Simulation summary

When tetragonal BeSiSb2 (space group I-42d) is calculated with LDA, the bulk modulus B is 66 GPa. When orthorhombic Ti2W2CN (space group Imm2) is calculated with MACE-MPA-0 (machine-learned potential) (remark: doubtful: it relaxed to a cell whose proportions differ from the given one's by over 8%), the frequency of the lowest Γ-point optical mode (negative values denote imaginary frequencies) is 79.68 1/cm. We ran sX-LDA on triclinic In2AlGaSe4 (space group P1) (ε_biax = +1.6% in the (001) plane, all other strains zero) and found that its calculated band-gap energy is 0.71 eV. When hexagonal CaAg2Sn3 (space group P6/mmm) (fixed BaAg2Sn3 cell) is calculated with HSEsol (remark: without LO-TO splitting), the top zone-centre optical mode is 169 1/cm. We ran r²SCAN+D3(BJ) on monoclinic VOCl2Br (space group C2/m) and found that its E_f is -1.55 eV atom⁻¹. When chalcopyrite silver gallium ditelluride is calculated with DD-RSH-CAM, the calculated band-gap energy is 1.35 eV. As measured, it has a band gap of 1.36 eV. We ran PET-OMat-S (machine-learned potential) on tetragonal MgYScPt2 (space group I-4m2) (+0.5% (001) biaxial strain) (remark: without LO-TO splitting) and found that its top zone-centre optical mode is 330 1/cm. When tetragonal Hf3Zn2In (space group P4/mmm) is calculated with PBEsol (remark: without LO-TO splitting), the top zone-centre optical mode is 189 1/cm.